DFT results

1. C3 Ge4 Si6 Zr1 (#44): DFT-PBEsol heat of formation 0.20 eV/atom
2. AlB2-type BaGa2 (P6/mmm): DFT-PBEsol elastic stiffness coefficient c<sub>33</sub> 69.44 GPa, elastic stiffness coefficient c<sub>44</sub> 25.58 GPa, polycrystalline Poisson's ratio ν (Hill average) 0.228, isotropic aggregate V<sub>P</sub> 3.747 km/s, isotropic aggregate V<sub>S</sub> 2.225 km/s, θ<sub>D</sub> from elastic constants 242.2 K
3. Ba2RuCoO6 (Fm-3m): DFT-PBEsol electronic DOS in a window of about ±0.2 eV centered on the Fermi energy 0.870 states/eV per atom, spin polarization near the Fermi level 18.19 %, maximum atom-resolved spin moment 2.708 μB
4. Nb2 Pt2 S6 Se1 Te1 (#8): HSEsol calculated energy band gap 0.00 eV
5. Sc2GaF9 (P-3m1), -3.6% uniaxial strain along [0001], other dimensions held: DFT (LDA) calculated min. direct gap 6.532 eV
6. Lu4 Sb1 Se3 (#139): r2SCAN+SOC calculated energy band gap 0.00 eV
7. Au2Ag3 (Immm), +1.8% shear strain between [010] and [100]: DFT-r2SCAN mean distance to the closest neighbouring atom 2.880 angstrom, shortest Ag–neighbor distance in the first coordination shell 2.880 angstrom, longest Ag–X distance (X = first-shell neighbor) 2.939 angstrom
8. Bi2 Pb1 Sr1 (#123): DFT-r2SCAN heat of formation -0.49 eV/atom
9. WCo7 (Fm-3m): DFT-r2SCAN D<sub>calc</sub> 11.10 g/cm^3, mean distance to the closest neighbouring atom 2.508 angstrom, cell parameter a 7.093 angstrom, mean Co-site bond distance (CN = 12) 2.508 angstrom
10. Ga2 Mg1 Sc4 Zn1 (#123): vdW-DF electronic DOS in a window of about ±0.2 eV centered on the Fermi energy 0.732 states/eV per atom
11. Co2 Fe1 Pd3 (#25): DFT-PBEsol cell parameter a 2.659 angstrom, unit cell dimension b 3.585 angstrom, unit-cell parameter c 8.135 angstrom, D<sub>calc</sub> 10.55 g/cm^3, mean distance to the closest neighbouring atom 2.540 angstrom, shortest Co–neighbor distance in the first coordination shell 2.503 angstrom
12. Er2 In1 Pt2 (#127): DFT-PBEsol volume per atom 21.2 Å³/atom
13. CsPbInCl6 (P312): MACE-MPA-0 (machine-learned potential) incompressibility 9 GPa
14. LaFCl2 (R3m), +1.5% uniaxial strain along [1-100]: r2SCAN+D3(BJ) harmonic mean of the directional hole effective masses 1.139 mₑ, elastic strain energy 1.245 meV/atom, uniaxial stress σ (positive in tension) 1.194 GPa
15. Mg2 Se3 Te1 Zn2 (#156): PET-OMat-S (machine-learned potential) heat of formation -0.85 eV/atom
16. C-type lanthanum oxide: DFT-PBEsol volume per atom 17.9 Å³/atom; vs experiment: volume = 18.62 Å³/atom (diffraction)
17. Co4 Ta5 W1 (#123), in the Ta<sub>5</sub>WMo<sub>4</sub> lattice: HISS magnetic moment per atom 0.72 μB/atom
18. ordered GaTe<sub>0.5</sub>S<sub>0.5</sub> (#164), ordered, space group P-3m1, 17% unlike pairs: vdW-DF3-opt1 (remark: doubtful: it includes the strain energy of another functional's geometry) heat of formation -0.45 eV/atom
19. O12 Pb2 W2 Y2 Zn1 (#148), biaxially strained by +0.5% in the (0001) plane: DFT-PBEsol volume per atom 12.5 Å³/atom
20. Al3 Cu1 Sc2 (#156): DFT-PBEsol incompressibility 86 GPa
21. Al1 Mn1 Ru1 Zr1 (#216): DFT-PBEsol element-resolved orbital moment for the most magnetic element 0.070 μB
22. Ni1 Ti1 (#147), uniaxial [0001] strain of -1%: EAM (force field) (remark: doubtful) volume per atom 14.1 Å³/atom; vs experiment: unstrained Ni1 Ti1 (P-3): volume = 13.66 Å³/atom (diffraction)
23. Ti2V2Si4As3P (I4mm): DFT-PBEsol lowest q = 0 optical phonon frequency ν<sub>opt</sub> (minus sign if imaginary) 132.6 cm⁻¹
24. Cl2 Hg1 Pb2 Se2 (#12): DFT-HSE06 (remark: doubtful: it relaxed to a cell whose proportions differ from the given one's by over 8%) calculated energy band gap 2.58 eV